DFT results

crystal & space group & case & functional & result & observed \\
\hline
SrAgGa₆ & P4/mmm & - & PET-OMAD-S (machine-learned potential) & C44 21.89 GPa; highest Γ-point phonon frequency of the simulation cell 224.9 cm⁻¹; ν (Hill average) 0.350; longitudinal wave velocity of the polycrystalline aggregate 3.590 km/s; isotropic aggregate VS 1.724 km/s; Debye characteristic temperature from elastic data 212.8 K & - \\
CdI2-type CaI₂ & - & 2D sheet, 4 layers & r2SCAN+D3(BJ) & cleavage energy 0.18 J m⁻² & - \\
Ag₂ZnSiO₄ & I4̄ & - & MS0 & harmonic average of the effective mass of holes over crystal directions 2.361 m_0 & - \\
MgCoB & P4/nmm & (100) surface, 10.5 Å film & MACE-MPA-0 (machine-learned potential) & surface energy per unit area 1.73 J m⁻² & - \\
MgTe & F-43m & - & WC & theoretical largest Eg near the Fermi energy 2.495 eV; theoretical energy separation between the highest filled and lowest empty states 2.495 eV & band gap 3.6 eV \\
Ti₂VSn & P4/mmm & (1 1 0) surface plane, 11.7 Å film & HSE03 & work function 4.56 eV & - \\
LaPd₂Ga & R3̄m & (112̄0) surface plane, 8.8 Å film & r²SCAN & work function 3.76 eV & - \\
Ca₂HgI₄ & R3̄m & 2D sheet, 1 layer & HISS+SOC & ionization energy 6.57 eV & - \\